With r²SCAN0, we obtain for Y3InO6 [R-3, #148] a calculated smallest valence-to-conduction band separation at the same k-point of 6.55 eV, a volumetric mass density of 5.56 g cm⁻³ and an E_compound − E_competing phases of 6 meV per atom. In the lab, Y1.5In0.5O3 (alloy, Ia-3) shows a band gap of 4.7 eV (film, UV-vis transmission).
With HSE06+D3, we obtain for Bi4In2Se9 [P-3c1, #165] a calculated smallest valence-to-conduction band separation at the same k-point of 0.72 eV, a volumetric mass density of 7.04 g cm⁻³ and an E_compound − E_competing phases of 87 meV per atom.
With HSE, we obtain for rocksalt MgSe [Fm-3m, #225] a calculated smallest valence-to-conduction band separation at the same k-point of 3.52 eV. In experiments on MgSe (zincblende, F-43m), the band gap is 4.0 eV.
With HSE, we obtain for CuHg2GaTe4 [I-42m, #121] a calculated smallest valence-to-conduction band separation at the same k-point of 0.59 eV.